Calculated properties

Cu2ZnCdV2O8 in C2/m, +4.5% biaxial strain in the (001) plane, other dimensions held by DFT (r2SCAN) (remark: without LO-TO splitting) => ω_max(Γ) 832 cm-1
elemental fluorine (F) in C2/m, 1.5 GPa by HSE06+D3 (remark: without LO-TO splitting) => ω_max(Γ) 1104 cm-1
C54 NbSi2 in Fddd by hybrid DFT (HSE06) (remark: without LO-TO splitting) => ω_max(Γ) 443 cm-1
Mn2 Pt1 Sn1 in F-43m by DFT (r2SCAN) (remark: not the ground state; without LO-TO splitting) => ω_max(Γ) 207 cm-1
NaBTiO4 in I-4 by MACE-MPA-0 (machine-learned potential) (remark: without LO-TO splitting) => ω_max(Γ) 877 cm-1
Co4 Si4 Ta1 Zr1 in Cmmm by PET-MAD-S 1.6 (machine-learned potential) (remark: without LO-TO splitting) => ω_max(Γ) 551 cm-1
Ga7 N2 P2 Sb3 in R3m by DFT (PBEsol) (remark: without LO-TO splitting) => ω_max(Γ) 613 cm-1
Se4 Sn1 Ti1 in P222₁ by PET-MAD-S 1.6 (machine-learned potential) (remark: without LO-TO splitting) => ω_max(Γ) 348 cm-1
C4 Cr1 Si1 Ti2 in P3m1 by PET-OMat-S (machine-learned potential) (remark: without LO-TO splitting) => ω_max(Γ) 754 cm-1
Pd1 Pt5 in C2/m by DFT (PBEsol) (remark: without LO-TO splitting) => ω_max(Γ) 210 cm-1
Al1 Ge1 Ni1 in P4/nmm by DFT (PBEsol) (remark: without LO-TO splitting) => ω_max(Γ) 357 cm-1
Ag1 S1 Se1 Y1 in Cmm2 by DFT (r2SCAN) (remark: without LO-TO splitting) => ω_max(Γ) 296 cm-1
tricopper nitride (Cu₃N) in Pm-3m, uniaxially strained by +3% along [111] by MACE-MPA-0 (machine-learned potential) (remark: without LO-TO splitting) => ω_max(Γ) 598 cm-1; vs observed: Cu3N (cubic anti-ReO3, Pm-3m): highest zone-centre phonon = 629.1 cm⁻¹ (film, FTIR reflectivity and transmissivity)
In1 Ta2 in I4/mmm by DFT (r2SCAN) (remark: without LO-TO splitting) => ω_max(Γ) 185 cm-1
Co2FeSi in Fm-3m, +1.5% biaxial strain in the (001) plane by hybrid DFT (HSE06) (remark: without LO-TO splitting) => ω_max(Γ) 318 cm-1
As1 In5 P3 Sb1 in Cm, (001) in-plane biaxial strain of +1.5% by DFT (PBEsol) (remark: without LO-TO splitting) => ω_max(Γ) 313 cm-1
SnGeBi2Te5 in R3m, +0.8% uniaxial strain along [1-100] by rVV10 (remark: without LO-TO splitting) => ω_max(Γ) 160 cm-1
Cd1 Cu2 S2 Si1 Te2 in C2 by PET-OMat-S (machine-learned potential) (remark: without LO-TO splitting) => ω_max(Γ) 441 cm-1
Ga2 Nb1 O8 Ta1 in P2 by HSEsol+SOC (remark: without LO-TO splitting) => ω_max(Γ) 862 cm-1
Fe1 Ta2 V2 W1 in P4mm by PET-OMat-S (machine-learned potential) (remark: without LO-TO splitting) => ω_max(Γ) 288 cm-1
1T-tantalum(IV) selenide in P-3m1, uniaxially strained by -1.6% along [11-20] by rev-vdW-DF2 (remark: without LO-TO splitting) => ω_max(Γ) 262 cm-1
Hg1 S1 Se4 Zn4 in R3m, (10-10) in-plane biaxial strain of +0.5% by DFT (r2SCAN) (remark: without LO-TO splitting) => ω_max(Γ) 314 cm-1
Pt1 Ta5 in Cmmm by PET-OMat-S (machine-learned potential) (remark: without LO-TO splitting) => ω_max(Γ) 174 cm-1
Cu1 Ga1 Se1 Te1 in I2₁2₁2₁, (100) in-plane biaxial strain of +2.4% by DFT (r2SCAN) (remark: without LO-TO splitting) => ω_max(Γ) 216 cm-1
Co3 Ni2 Pd1 in P-6m2, (11-20) in-plane biaxial strain of -1% by EAM (force field) (remark: without LO-TO splitting) => ω_max(Γ) 315 cm-1
Al1 Cu1 Ti1 Zn1 in F-43m by hybrid DFT (HSE06) (remark: without LO-TO splitting) => ω_max(Γ) 267 cm-1
Cd3ZnO4 in Pm, +3.6% shear strain between [001] and [010] by PET-OMAD-S (machine-learned potential) (remark: without LO-TO splitting) => ω_max(Γ) 496 cm-1
Al1 Bi1 In1 P1 in P-4m2 by DFT (PBEsol) (remark: without LO-TO splitting) => ω_max(Γ) 351 cm-1
Al2 Ga1 N3 in I-4m2, 1.5 GPa by DFT (PBEsol) (remark: without LO-TO splitting) => ω_max(Γ) 772 cm-1
Ca2 Cu2 In1 in Immm by PET-MAD-S 1.6 (machine-learned potential) (remark: without LO-TO splitting) => ω_max(Γ) 191 cm-1
Pd5 Sn1 in C2/m by DFT (r2SCAN) (remark: without LO-TO splitting) => ω_max(Γ) 206 cm-1
Cu1 Nb2 Ru1 in Fm-3m by hybrid DFT (HSE06) (remark: without LO-TO splitting) => ω_max(Γ) 180 cm-1